DFT results

At the DFT-PBEsol level, Na2AgBiS4 (P4/n) (P-4 order with 33% unlike pairs) shows a V/N of 22.4 Å^3/atom.

At the hybrid DFT (HSE06) level, GeSi<sub>5</sub> (C222, no. 21) shows a calculated energy gap of 1.04 eV.

According to DFT (r2SCAN), Ni<sub>7</sub>Pd<sub>2</sub> (P-62m, no. 189) has a density of electronic states g(E) within roughly 0.2 eV on either side of the Fermi level of 1.258 states/eV per atom, a spin polarisation of the electronic states near the Fermi level of -78.51 % and a largest atomic spin magnetic moment of 0.874 μ_B.

Experiment gives C14H14N4O6 (P-1) a volume of 9.58 Å³/atom (150 K, diffraction). At the rVV10 level, C14H14N4O6 (P-1) shows a V/N of 8.8 Å^3/atom.